DFT results

Compound & Space group & Case & Theory & Remark & Result & experiment \\
\hline
wurtzite BP & - & - & mBJ & - & calculated Eg^dir 3.587 eV & BP (F-43m): smallest direct gap = 4.25 eV (film, photo- and electroreflectance) \\
SiC & P3m1 & - & DFT (PBEsol) & - & cell parameter a 3.087 Å; lattice constant c 7.841 Å; density 3.088 g cm⁻³; mean nearest-neighbour distance 1.798 Å; shortest Si–X distance (X any atom) 1.889 Å & SiC (α, P63mc): density = 3.2 g/cm³ (ceramic, sintered) \\
cadmium zinc oxide CdZn3O4 & Pm, no. 6 & -3% biaxial strain in the (001) plane & DFT (PBE) & - & calculated band gap 0.29 eV & CdZn3O4 (alloy, P63mc): band gap = 2.46 eV (film, near-band-edge luminescence) \\
erbium niobium oxide ErNbO4 & I-4m2, no. 119 & +1% biaxial strain in the (001) plane & SevenNet-l3i5 (machine-learned potential) & - & strain energy per atom 2.249 meV atom⁻¹; half-trace of the in-plane stress tensor (compression negative) 2.410 GPa & - \\
AlBN2 & R3m, no. 160 & +0.5% uniaxial strain along [0001] & DFT (PBEsol) & - & static k value 10.1 & - \\
SnGeSi2O8 & P2/m, no. 10 & +2.4% biaxial strain in the (001) plane, other dimensions held & DFT (PBE) & - & strain energy per atom 18.08 meV atom⁻¹; half-trace of the in-plane stress tensor (compression negative) 12.37 GPa & - \\
Al2GaBN4 & Pmm2, no. 25 & - & rev-vdW-DF2 & - & directionally averaged hole effective mass (harmonic mean) 2.165 m₀ & - \\
manganese zinc nitride Mn3ZnN & Pm-3m, no. 221 & - & DFT (PBEsol) & - & net magnetization 0.77 μB per atom & - \\
HfNF & F-43m, no. 216 & - & PET-MAD-S 1.6 (machine-learned potential) & - & atomic volume 11.3 Å^3/atom & - \\
vanadium aluminum nitride VAlN & P4/nmm, no. 129 & - & PET-MAD-S 1.6 (machine-learned potential) & - & atomic volume 11.0 Å^3/atom & - \\
TaAg2SbO6 & R-3, no. 148 & +5.4% shear strain between [1-100] and [0001] & DFT (PBE) & doubtful & electron effective mass m* 0.29 m₀ & - \\
tungsten molybdenum carbide WMoC2 & P63/mmc, no. 194 & +0.75% biaxial strain in the (0001) plane & DFT (PBE) & - & average DOS within approximately ±0.2 eV of the Fermi level 0.298 states/eV per atom & - \\
TiLa4CAs4 & P-6m2, no. 187 & at 4 GPa & DFT (PBEsol) & doubtful & average DOS within approximately ±0.2 eV of the Fermi level 0.329 states/eV per atom & - \\
TiTa2NbCo8 intermetallic & R3m, no. 160 & -1.6% uniaxial strain along [0001] & DFT (PBEsol) & - & cell parameter a 4.701 Å; lattice constant c 22.57 Å; density 11.23 g cm⁻³; mean nearest-neighbour distance 2.436 Å; minimum distance from Co to its nearest neighbors 2.313 Å; longest Co–neighbour distance in the first coordination sphere 2.379 Å & - \\
MnCoPd intermetallic & P3m1, no. 156 & - & SevenNet-0 (machine-learned potential) & without LO-TO splitting & maximum zone-center phonon frequency (no LO-TO splitting) 350 1/cm & - \\
Sn5Ge5Si2 & Cm, no. 8 & - & DFT (PBE) & - & formation enthalpy 0.08 eV/atom & - \\
Janus SnSSe & P3m1, no. 156 & +1% biaxial strain in the (0001) plane & PET-OMAD-S+D3(BJ) (machine-learned potential) & - & strain energy per atom 1.594 meV atom⁻¹; half-trace of the in-plane stress tensor (compression negative) 1.107 GPa & - \\
InGaAl2S5O & P1 & - & DFT (PBEsol) & - & longest In–neighbour distance in the first coordination sphere 2.637 Å & - \\
lead tin oxide PbSnO2 & - & 2D sheet, +2% biaxial strain in its plane & DFT (PBE) & without LO-TO splitting & maximum zone-center phonon frequency (no LO-TO splitting) 459 1/cm & - \\
cadmium sulfide CdS & P3221, no. 154 & on the lattice of HgS & rev-vdW-DF2 & - & elastic modulus C44 21.76 GPa; Poisson's ratio νH in the Hill approximation 0.309 & unstrained CdS (hexagonal, P63mc): Poisson's ratio = 0.38 (polycrystal, 293 K) \\
4H-Ge & - & - & DFT (PBEsol) & - & atomic volume 22.8 Å^3/atom & Ge (Fd-3m): volume = 22.64 Å³/atom (298 K, diffraction) \\
BaSr2Ru3O9 & Cmmm & - & DFT (PBEsol) & - & net magnetization 0.32 μB per atom & - \\
wurtzite CdSe & P63mc, no. 186 & - & PBE+D3(BJ) & - & formation enthalpy -0.55 eV/atom & formation enthalpy = -144.8 kJ/mol (hexagonal, 298 K) \\
rock-salt ZrC & Fm-3m & +4.5% uniaxial strain along [001], other dimensions held & PET-MAD-S 1.6 (machine-learned potential) & - & strain energy per atom 33.15 meV atom⁻¹; uniaxial normal stress (compression negative) 16.68 GPa & - \\